Benchmark for CsSnI3 (Pnma)

### Volume
| source | value | notes |
|---|---|---|
| DFT-r2SCAN | 47.28 Å³/atom | calculated |
| PET-OMat-S (machine-learned potential) | 47.31 Å³/atom | calculated |
| DFT-PBE | 47.3 Å³/atom | calculated |
| RPBE | 52.45 Å³/atom | calculated |
| r2SCAN+rVV10 | 45.54 Å³/atom | calculated |
| DFT-HSE06 | 46.35 Å³/atom | calculated |
| experiment | 43.59 Å³/atom | 300 K, diffraction |